rock-salt MgS (Fm-3m), at 10 GPa
functional: revTPSS
cell volume per atom: 15.9 Å³ per atom
measured: MgS (Fm-3m) at ambient pressure: volume = 17.61 Å³/atom (diffraction)

rutile O₂Sn, -2.4% equibiaxial strain in (001)
functional: DFT-PBEsol
cell volume per atom: 11.9 Å³ per atom
measured: unstrained O2Sn (P42/mnm): volume = 11.92 Å³/atom (diffraction)

L21 GaHfNi₂
functional: DFT-PBEsol
cell volume per atom: 13.5 Å³ per atom
measured: volume = 13.81 Å³/atom (diffraction)

cubic Mg₂Sb (Fm-3m)
functional: PET-MAD-S 1.6 (machine-learned potential)
cell volume per atom: 26.8 Å³ per atom

SnGeO4 (I-4m2), -3% biaxial strain in the (100) plane
functional: rigid-ion Morse (force field)
cell volume per atom: 11.2 Å³ per atom

YLu2B6 (R-3m)
functional: PET-OMAD-S (machine-learned potential)
cell volume per atom: 11.2 Å³ per atom

A15 GaMo₃ (Pm-3n)
functional: PET-OMAD-S (machine-learned potential)
cell volume per atom: 14.8 Å³ per atom
measured: volume = 15.05 Å³/atom (35 K, diffraction)

trigonal BaMg₂Sb₂ (P-3m1), +0.8% equibiaxial strain in (0001)
functional: PBE+D3
cell volume per atom: 32.5 Å³ per atom
measured: unstrained BaMg2Sb2 (P-3m1): volume = 31.92 Å³/atom (diffraction)

L10 PdPt
functional: DFT-PBEsol
cell volume per atom: 14.7 Å³ per atom

dolomite-type MgCdC2O6 (R-3)
functional: DFT-PBE
cell volume per atom: 10.7 Å³ per atom
measured: volume = 10.30 Å³/atom (diffraction)

trigonal GaInN₂ (P3m1)
functional: DFT-PBEsol
cell volume per atom: 13.4 Å³ per atom

tetragonal BaMgS₂ (P4/mmm)
functional: DFT-PBE
cell volume per atom: 27.2 Å³ per atom

Pb2ZnSe2Te (I4/mmm)
functional: PET-MAD-S 1.6 (machine-learned potential)
cell volume per atom: 27.7 Å³ per atom

cubic TaW (Pm-3m)
functional: DFT-PBEsol
cell volume per atom: 16.5 Å³ per atom

cubic BIn₃P₄ (P-43m)
functional: PET-OMAD-S (machine-learned potential)
cell volume per atom: 21.2 Å³ per atom

hcp Y
functional: AM05
cell volume per atom: 31.6 Å³ per atom
measured: volume = 33.01 Å³/atom (diffraction)

cubic CdNNi₃ (Pm-3m), +1% equibiaxial strain in (001)
functional: AM05
cell volume per atom: 11.1 Å³ per atom
measured: unstrained CdNNi3 (Pm-3m): volume = 11.40 Å³/atom (diffraction)

NaBiSe2 (R-3m)
functional: PET-OMAD-S (machine-learned potential)
cell volume per atom: 26.4 Å³ per atom

hcp Ca, initial space group Cmcm
functional: DFT (LDA)
cell volume per atom: 37.7 Å³ per atom
measured: Ca (Fm-3m): volume = 43.34 Å³/atom (diffraction)

hexagonal LiNbO₂ (P6₃/mmc), -0.75% equibiaxial strain in (0001)
functional: DFT-PBEsol
cell volume per atom: 9.3 Å³ per atom
measured: unstrained LiNbO2 (P63/mmc): volume = 9.66 Å³/atom (diffraction)

CuAu-I AlAs₂Ga
functional: DFT-r2SCAN
cell volume per atom: 22.8 Å³ per atom

trigonal HfMoN (P3m1)
functional: PET-OMat-S (machine-learned potential)
cell volume per atom: 13.8 Å³ per atom

rhombohedral BeSe₂Zn (R3m)
functional: DFT-PBEsol
cell volume per atom: 19.6 Å³ per atom

cubic BN (F-43m), under 8 GPa pressure
functional: DFT-r2SCAN
cell volume per atom: 5.8 Å³ per atom
measured: BN (F-43m) at ambient pressure: volume = 5.91 Å³/atom (diffraction)